Crystal  Symmetry  System  Functional  Result  lab value
hexagonal ordered Ti$_{2}$Sn$_{0.5}$Si$_{0.5}$N  P-6m2  substitutional C impurity at the N site, substitution level 1/8  PET-OMat-S (machine-learned potential)  substitution energy E$_{sub}$ 1.39 eV  -
Sc2InAl3N6  Pmm2  Hg substituting for Al (site 3 of 3), 1 in 12  DFT-HSE06  computed widest band gap in the vicinity of the Fermi level 0.946 eV; computed E$_{gap}$ (HOMO-LUMO) 0.946 eV; net μ$_{spin}$ per cell 1 μ_B; largest on-site spin moment 0.185 μ_B  -
orthorhombic vanadium dioxide  Pbca  -  DFT-r2SCAN  cell volume per atom 10.2 Å3/atom  VO2 (P21/c): volume 9.84 Å³/atom (diffraction)
orthorhombic PdMg$_{2}$O$_{4}$  Cmmm  -  DFT-HSE06  computed widest band gap in the vicinity of the Fermi level 3.540 eV; computed E$_{gap}$ (HOMO-LUMO) 3.540 eV  -